{"formula": "In2GaAlSb4", "sg": "Amm2", "case": "+1% biaxial strain in the (001) plane, other dimensions held", "xc": "r²SCAN", "strain-induced change in total energy [meV atom⁻¹]": 2.147, "mean in-plane stress (negative in compression) [GPa]": 1.059}
{"formula": "CuAuK4AsP", "sg": "Cm", "xc": "WC", "theoretical E_gap [eV]": 1.0}
{"formula": "Mg4SiGe3P2As6", "sg": "P1", "case": "-1.5% [001] uniaxial strain", "xc": "r²SCAN", "remark": "doubtful", "effective mass of electrons [mₑ]": 0.71}
{"formula": "W3MoS7Te", "sg": "P3m1", "xc": "rVV10", "remark": "doubtful: the gap is so narrow that the bands may be inverted", "harmonic mean of the directional hole effective masses [mₑ]": 1.178}
{"formula": "bismuthinite (Bi2S3)", "xc": "rev-vdW-DF2", "mean atomic volume [Å³ per atom]": 25, "expt.": "volume = 25.11 Å³/atom (diffraction)"}
{"formula": "BaAs2H8", "sg": "C2/m", "xc": "PET-MAD-S 1.6+D3(BJ) (machine-learned potential)", "remark": "doubtful: it relaxed to a cell whose proportions differ from the given one's by over 8%", "lowest optical phonon frequency at Γ (imaginary shown as negative) [cm⁻¹]": -111.2}
{"formula": "W3Pb", "sg": "Pm-3n", "case": "+1% biaxial strain in the (111) plane", "xc": "PBEsol", "reflectance at 589 nm [%]": 56.63, "index of refraction n for 589 nm light": 4.673, "absorption index k at 589 nm": 3.304, "index of refraction n for 193 nm light": 2.158, "absorption index k at 193 nm": 2.482}
{"formula": "Co2Zr8N", "sg": "C2/m", "case": "uniaxial [010] strain of +2.4%, laterally clamped", "xc": "PBEsol", "remark": "doubtful: the average over energy may be far from the value at the Fermi level itself, and can even change the other way", "density of states N(E) averaged over approximately EF ± 0.4 eV [states/eV per atom]": 0.962}